DFT results

1. t-tellurium, -1.5% uniaxial strain along [1-100]: PBE+D3(BJ) (remark: without LO-TO splitting) highest zone-center phonon frequency 127 cm⁻¹ [observed: unstrained Te (crystalline tellurium, P3121): highest zone-centre phonon = 142 cm⁻¹ (Raman scattering)]
2. ordered In2S1.5Se1.5 [R32], -2.4% biaxial strain in the (10-10) plane: PET-MAD-S 1.6 (machine-learned potential) (remark: without LO-TO splitting) highest zone-center phonon frequency 308 cm⁻¹
3. MoTaN2 [P-6m2]: PBE lowest optical phonon at the zone centre (negative if imaginary) 100.3 cm⁻¹
4. HfWO4 [P4/mmm]: PBE (remark: doubtful: it includes the strain energy of another functional's geometry) formation energy -2.34 eV per atom
5. Y2Ga2AlN5 [R-3m]: MACE-MPA-0+D3(BJ) (machine-learned potential) shear modulus (Hill average) 84.68 GPa, Young's modulus (Hill average) 222.2 GPa, elastic constant C11 324.1 GPa, elastic constant C12 140.2 GPa, elastic constant C13 102.8 GPa, elastic constant C33 441.6 GPa
6. PdCo2 [C2/c]: PBEsol volume 11.9 Å³ per atom
7. ordered Ge1.5Si1.5N4 [Pm], -1.5% uniaxial strain along [100]: PBE longest distance from Si to its first shell of neighbours 1.777 Å, mean transverse strain 0.426 %
8. Mo2S2SeTe [P3m1], +0.5% biaxial strain in the (0001) plane: PBE+rVV10L (remark: doubtful) mean electron effective mass 0.71 electron masses
9. ordered Sn0.25Si0.75O2 [R3m], on the lattice of GeSi3O8: HSE06 computed band gap 5.64 eV
10. AgLiTaNbO6 [R3], +2% uniaxial strain along [0001]: r2SCAN (remark: doubtful) hole mass (harmonic mean over directions) 1.824 m_e
11. PtPdSn8 [C222], +2% uniaxial strain along [100]: PBE density of states within about 0.2 eV of the Fermi level 0.351 states/eV per atom, energy relative to the unstrained cell 2.414 meV/atom, uniaxial stress, positive in tension 1.606 GPa
12. beta-NaFeO2-type magnesium silicon nitride: HSE06+D4 computed smallest direct gap 5.944 eV [observed: MgSiN2 (Pna21): smallest direct gap = 6.35 eV (film, optical transmittance)]